Calculated properties

* NaLiMg2I6 in Cm: r²SCAN0 calculated band gap 5.35 eV
* Mg4ZnSe5 in R3m: PBEsol calculated band gap 1.87 eV
* tetragonal CaGeN in P4/nmm, tetragonal, +2% uniaxial strain along [001]: PBEsol calculated band gap 0.00 eV
* orthorhombic Cd2Zn3S4Se in Imm2, orthorhombic: r2SCAN calculated band gap 1.76 eV
* tetragonal Cu2ZnGeTe4 in I-42m, tetragonal, -3% uniaxial strain along [110]: HSE06 calculated band gap 0.30 eV
* monoclinic In4AlAs2Sb3 in Cm, monoclinic: B3LYP calculated band gap 0.34 eV
* tetragonal Pd2PtSn in P4/mmm, tetragonal: revTPSS calculated band gap 0.00 eV
* orthorhombic Cd2HgZnSeS3 in Pmm2, orthorhombic: HSE06 calculated band gap 1.61 eV
* orthorhombic SiGeCl4 in Pmn2_1, orthorhombic: HSE06+D3 calculated band gap 2.88 eV
* tetragonal BeAgVO4 in I-4, tetragonal: DD-RSH-CAM calculated band gap 5.19 eV
* HfZr2GeC4 in P3m1, on the lattice of HfZr2SiC4: Hartree-Fock calculated band gap 7.06 eV
* orthorhombic Zr2AuZn in Cmmm, orthorhombic: PBEsol calculated band gap 0.00 eV
* rocksalt NaBr: r²SCAN+D3(BJ)-ATM calculated band gap 5.06 eV [measured: band gap 7.7 eV (single crystal)]
* trigonal TiAs2O6F2 in P-3, trigonal, on the lattice of TiP2O6F2: HISS calculated band gap 6.07 eV
* orthorhombic Ca2CuO3 in Immm, orthorhombic, -2% biaxial strain in the (100) plane: HSE06 calculated band gap 0.00 eV [measured: unstrained Ca2CuO3 (Immm): band gap 1.7 eV (electron spectroscopy)]
* orthorhombic MoW3 in Immm, orthorhombic, +1% biaxial strain in the (010) plane: r2SCAN calculated band gap 0.00 eV
* orthorhombic Co2N in Pnnm, orthorhombic, +3.6% shear strain between [010] and [100]: HISS (remark: doubtful: it relaxed to a cell whose proportions differ from the given one's by over 8%) calculated band gap 0.00 eV
* rhombohedral SrCaNH in R3m, rhombohedral: DSH calculated band gap 3.50 eV
* trigonal CsRb3K2As2 in P3m1, trigonal, -2% uniaxial strain along [0001]: LAK calculated band gap 0.42 eV
* monoclinic Rb2GaScO4 in P2/m, monoclinic, on the lattice of K2GaScO4: DD-PBE0 calculated band gap 5.89 eV
* hexagonal KClF2 in P6_3/mmc, hexagonal: GW (G₀W₀@PBE) calculated band gap 7.82 eV
* tetragonal Ac2SeSBr2 in P-4m2, tetragonal, +0.5% biaxial strain in the (001) plane: r2SCAN calculated band gap 3.34 eV
* orthorhombic Al3PAsSb in C222_1, orthorhombic: HSE06 calculated band gap 1.84 eV
* rhombohedral MgZnSe2 in R-3m, rhombohedral: HISS calculated band gap 1.58 eV